At the PET-MAD-S 1.6 (machine-learned potential) level, NbCu6Al5 [Cmmm, no. 65] (remark: doubtful: it relaxed to a cell whose proportions differ from the given one's by over 8%) shows a cell volume per atom of 13 Å³/atom.
According to HSE06, Sr2Sb2O7 [C2/m, no. 12] has a cell volume per atom of 18 Å³/atom.
At the r2SCAN+SOC level, Pb2FeTaO6 [P4/mmm, no. 123] (remark: not the ground state) shows a magnetic moment of 0.5 μB per atom.
According to MACE-MPA-0 (machine-learned potential), HfSn2GeO8 [Cmmm, no. 65] has a lowest optical-branch frequency at the BZ center (negative for an imaginary mode) of 111.0 cm-1.
According to r2SCAN, Ge13C [I-4m2, no. 119] has a cell volume per atom of 21 Å³/atom.
According to LAK, Zr8In4GaSn3 [I4/mmm, no. 139] (remark: doubtful) has a D(E) averaged from about 0.4 eV below to about 0.4 eV above E_F of 0.534 states/eV per atom.
According to PET-MAD-S 1.6 (machine-learned potential), NaSnSb [P63mc, no. 186] has a cell volume per atom of 31 Å³/atom.
According to PET-OMat-S (machine-learned potential), LuNi5 [P6/mmm, no. 191] (+1% uniaxial strain along [0001]) has a cell volume per atom of 13 Å³/atom. Measurements on unstrained LuNi5 (P6/mmm) find a volume of 13.39 Å³/atom (diffraction).
According to HSE06, BaSP2O8 [C2/m, no. 12] has a cell volume per atom of 13 Å³/atom.
According to rev-vdW-DF2, 1T-HfSe2 [P-3m1, no. 164] (+1.5% uniaxial strain along [1-100]) (remark: doubtful) has an electron band mass of 0.41 mₑ.
At the PBEsol level, Zr3In2S6 [C2/m] (-2.25% biaxial strain in the (010) plane) shows a D(E) averaged from about 0.4 eV below to about 0.4 eV above E_F of 0.345 states/eV per atom, an E(ε) − E(0) of 7.567 meV per atom and a half-trace of the in-plane stress tensor (compression negative) of -2.412 GPa.
At the r2SCAN+rVV10 level, MoTaSnS6 [Cm, no. 8] shows a ⟨d⟩ from the Mo site to its 6 NNs of 2.454 Å.
According to mBJ, NaCl [R3m, no. 160] (-1.5% biaxial strain in the (11-20) plane) has a computed E_gap of 8.9 eV. Experiment gives unstrained NaCl (Fm-3m) a band gap of 8.7 eV (single crystal, direct).
At the HSE06 level, GeSb2Te4 [I-4m2, no. 119] (remark: doubtful: it includes the strain energy of another functional's geometry) shows a ΔE_f of 0.0 eV/atom. In experiments on GeSb2Te4 (layered tetradymite-like, R-3m), the formation enthalpy is -79.14 kJ/mol (298 K, silver-saturated, extrapolated from 455-505 K, EMF of galvanic cells).
At the r2SCAN level, WMo2VO8 [P2/m] shows a D(E) averaged from about 0.4 eV below to about 0.4 eV above E_F of 0.457 states/eV per atom.
According to PBEsol, Ni4Cu3Zn [I4/mmm] (-2.4% biaxial strain in the (100) plane) (remark: doubtful: the average over energy may be far from the value at the Fermi level itself, and can even change the other way) has a D(E) averaged from about 0.2 eV below to about 0.2 eV above E_F of 1.105 states/eV per atom.
At the r2SCAN level, MnAu2Al [Pmmm] shows a cell volume per atom of 16 Å³/atom.
At the PBEsol level, Ga6AsP5 [C222, no. 21] (+0.8% uniaxial strain along [010]) shows a cell volume per atom of 21 Å³/atom.
According to rev-vdW-DF2, BaSrZrTiO6 [F-43m, no. 216] (+1.5% uniaxial strain along [001]) has an E(ε) − E(0) of 2.400 meV per atom and an applied uniaxial stress (σ > 0 for tension) of 3.766 GPa.
At the HSEsol level, Pb2ScTaO6 [Pmm2, no. 25] shows a computed lowest direct bandgap of 3.723 eV.
According to DD-r2SCANH, PbH3Br [Cmc21, no. 36] (at 7.5 GPa) has a computed E_gap of 4.3 eV.
According to HSE06+D3, AlGaTe2 [Cm, no. 8] has a computed lowest direct bandgap of 1.865 eV and a hole conductivity effective mass (directional harmonic mean) of 0.327 mₑ.
According to WC, Ba2ScNbO6 [Amm2, no. 38] (-3% biaxial strain in the (010) plane) (remark: doubtful) has an electron band mass of 0.84 mₑ.
At the HSE06 level, Sr3CoC3P2N [Pm, no. 6] shows a computed lowest direct bandgap of 1.050 eV.
According to r2SCAN, Ti2MnPt2CuAl2 [P-4m2] has a bulk modulus K of 193 GPa.
At the HSE03 level, Zr2Te [P63/mmc, no. 194] shows a cell volume per atom of 24 Å³/atom.
According to GFN1-xTB (tight binding), TiO2 [P6222, no. 180] (started as P6222) has a total energy with respect to the P63/mmc structure of -11.39 meV per atom.
At the LDA level, Zn4As [Pm-3m, no. 221] shows a D(E) averaged from about 0.2 eV below to about 0.2 eV above E_F of 0.355 states/eV per atom.
According to PET-OMat-S (machine-learned potential), Hf2Sc4CuAu [Pmmm, no. 47] has a cell volume per atom of 21 Å³/atom.
At the LAK level, Y2TaAs3O [Immm, no. 71] (remark: doubtful: it includes the strain energy of another functional's geometry) shows a ΔE_f of -1.4 eV/atom.
At the HSE12 level, Mg2Sc2S3Te2 [P-3m1, no. 164] (on the lattice of Mg2Al2S3Te2) shows a computed E_gap of 2.3 eV.
At the PBEsol+DMFT level, wolframite-type NiMoO4 [P2/c] (at 20 GPa) shows a maximum long-time d-shell magnetic moment in the paramagnetic phase of 1.776 Bohr magnetons and a highest instantaneous on-site magnetic moment of the d electrons of 1.846 Bohr magnetons.